Simulation summary

C6 F6 (P2_1/c) / HSE06+D3(BJ) / cell volume per atom 12.9 Å^3/atom [lab value: C6 F6 (I41/a): volume = 12.62 Å³/atom (125 K, diffraction)]
Ni5Co2Sn intermetallic (I4/mmm), at 5 GPa / DFT (PBEsol) / lattice parameter along the a axis 3.552 angstrom / unit cell dimension c 14.18 angstrom / volumetric mass density 9.841 g cm⁻³ / mean distance to the closest neighbouring atom 2.434 angstrom / minimum first-shell distance around Sn 2.512 angstrom / distance from Sn to its farthest first-shell neighbor 2.604 angstrom
Ca2 O2 Se2 Zr1 (I4/mmm) / SevenNet-0 (machine-learned potential) / enthalpy of formation -2.43 eV per atom
lead iron tantalum oxide (Pb2FeTaO6) (Pmm2) / SCAN+rVV10 (remark: not the ground state) / enthalpy of formation -2.05 eV per atom
ReCl6 (P-31m) / PBEsol+SOC / magnetization M 0.10 μB/atom
La4Ir3Zn intermetallic (Pmm2), uniaxially strained by +3% along [100] / r2SCAN meta-GGA / lattice parameter along the a axis 4.156 angstrom / unit cell dimension b 4.396 angstrom / unit cell dimension c 10.91 angstrom / volumetric mass density 9.976 g cm⁻³ / mean distance to the closest neighbouring atom 2.841 angstrom / minimum first-shell distance around La 2.814 angstrom
ScWRu intermetallic (Imma), at the lattice parameters of ScWFe / DFT (PBEsol) / mean distance to the closest neighbouring atom 2.641 angstrom / Ru-site bond length averaged over the 12 nearest neighbours 2.766 angstrom
Ag1 Au1 Cl5 Cs2 F1 (Fmm2) / HSE06 hybrid DFT / cell volume per atom 30.5 Å^3/atom
lithium silver gallium selenide (LiAgGa2Se4) (I-4) / DFT (PBEsol) / wavenumber of the lowest-lying optical phonon at the Brillouin zone centre (negative if imaginary) 42.26 cm⁻¹
Pb4 S1 Te3 (P4/mmm), uniaxially strained by +2% along [001] / HSE06 hybrid DFT / average transverse strain -0.113 %
tantalum oxide (Ta3O8) (Pmma), uniaxially strained by +1.5% along [010] / HSEsol / density of states within about 0.4 eV of the Fermi energy 0.321 states/eV per atom / strain energy per atom 5.881 meV atom⁻¹ / stress along the uniaxial loading direction (positive for tension) 9.383 GPa
Mo2 S1 Te7 V2 (P3m1), uniaxial strain ∥ [0001]: +1%, transverse dimensions constant / r2SCAN+D3(BJ) / density of states within about 0.4 eV of the Fermi energy 0.320 states/eV per atom / spin polarization P close to the Fermi level 19.99 % / maximum site-projected spin moment 1.197 μB
RuAsTe (P21) / DFT (PBEsol) / average electron effective mass 0.57 mₑ
LaPd4Zn intermetallic (P-6m2) / DFT-LDA / density of states within about 0.2 eV of the Fermi energy 0.439 states/eV per atom
CH2ClI (Pna2_1), under biaxial strain of +1% in the (001) plane / r2SCAN meta-GGA / mh* (harmonic average over directions) 2.800 mₑ
Nb2Mn3Pd intermetallic (P6_3/mmc) / PET-OMat-S (machine-learned potential) / enthalpy of formation -0.15 eV per atom
WCo4Pt intermetallic (F-43m) / r2SCAN meta-GGA (remark: doubtful: the run may have ended in a false, metastable or unconverged electronic or spin state) / wavenumber of the lowest-lying optical phonon at the Brillouin zone centre (negative if imaginary) -275.6 cm⁻¹
Pb3Nb2O8 (R-3m) / HSE06 hybrid DFT / cell volume per atom 16.3 Å^3/atom
barium osmium iron oxide (BaOsFeO6) (P-31m) / mBEEF (remark: doubtful: it includes the strain energy of another functional's geometry) / enthalpy of formation -1.65 eV per atom
Fe2Co2In intermetallic (R-3m) / DFT (PBEsol) / elastic modulus C44 59.13 GPa / ν (Hill average) 0.335 / longitudinal sound velocity vl (polycrystalline) 5.362 km/s / polycrystalline transverse sound velocity 2.673 km/s / θD^el 384.7 K
tantalum telluride (TaTe2) (P-6m2) / r2SCAN+D3(BJ) / volumetric mass density 8.970 g cm⁻³ / mean distance to the closest neighbouring atom 2.791 angstrom / lattice parameter along the a axis 3.691 angstrom / unit cell dimension c 27.37 angstrom / Te-site bond length averaged over the 3 nearest neighbours 2.792 angstrom [lab value: TaTe2 (monoclinic, C2/m): density = 9.16 g/cm³]
MnFe2 intermetallic (Cmcm) / MACE-MPA-0 (machine-learned potential) / polycrystalline shear modulus in the Voigt-Reuss-Hill approximation 107.3 GPa / isotropic Young's modulus in the Voigt–Reuss–Hill (VRH) scheme 275.5 GPa / ν (Hill average) 0.284 / longitudinal sound velocity vl (polycrystalline) 6.309 km/s / polycrystalline transverse sound velocity 3.468 km/s / θD^el 528.3 K
Ni5In3 intermetallic (Cmmm) / HSE06 hybrid DFT (remark: doubtful: the k-mesh, or the interpolation on it, may be too coarse) / density of states within about 0.2 eV of the Fermi energy 0.416 states/eV per atom
C18H16N2O4 (P-1), at 1.5 GPa / r2SCAN+D3(BJ) / lattice parameter along the a axis 5.657 angstrom / unit cell dimension b 7.462 angstrom / unit cell dimension c 8.496 angstrom / volumetric mass density 1.585 g cm⁻³ / mean distance to the closest neighbouring atom 1.123 angstrom / minimum first-shell distance around H 1.061 angstrom [lab value: C18H16N2O4 (P-1): a = 5.741, b = 8.219, c = 8.838 Å (single crystal, 293 K, single-crystal X-ray diffraction, on the paper's own axes)]
thortveitite (Sc2Si2O7) / HSE06 hybrid DFT / theoretical Eg (direct) 6.565 eV
magnesium zinc lanthanum germanide (MgZnLa2Ge2) (Immm), at the lattice parameters of MgZnLa2Sn2 / optB86b-vdW / density of states within about 0.2 eV of the Fermi energy 0.494 states/eV per atom
C8H9NOS (P-1), at 1.5 GPa / HSE06+D3 / cell volume per atom 9.0 Å^3/atom [lab value: C8H9NOS (P-1) at ambient pressure: volume = 10.35 Å³/atom (223 K, diffraction)]
Al2 K2 O2 S1 Te1 (Pmm2) / SevenNet-0 (machine-learned potential) / polycrystalline shear modulus in the Voigt-Reuss-Hill approximation 9.14 GPa / isotropic Young's modulus in the Voigt–Reuss–Hill (VRH) scheme 25.40 GPa / ν (Hill average) 0.390 / longitudinal sound velocity vl (polycrystalline) 4.140 km/s / polycrystalline transverse sound velocity 1.762 km/s / θD^el 209.0 K
Cr4InGa intermetallic (P4/nmm) / PET-OMat-S (machine-learned potential) / enthalpy of formation 0.13 eV per atom
Pt3Pd2In intermetallic (Fddd), under biaxial strain of -3% in the (001) plane / TASK / density of states within about 0.4 eV of the Fermi energy 0.750 states/eV per atom
ZrTiGe2Se2 (P4mm), on the lattice of ZrTiSi2Se2 / r2SCAN meta-GGA / incompressibility 114 GPa
titanium oxide (Ti4O5) (I4/m), under biaxial strain of +2% in the (001) plane / HSE06 hybrid DFT / cell volume per atom 10.2 Å^3/atom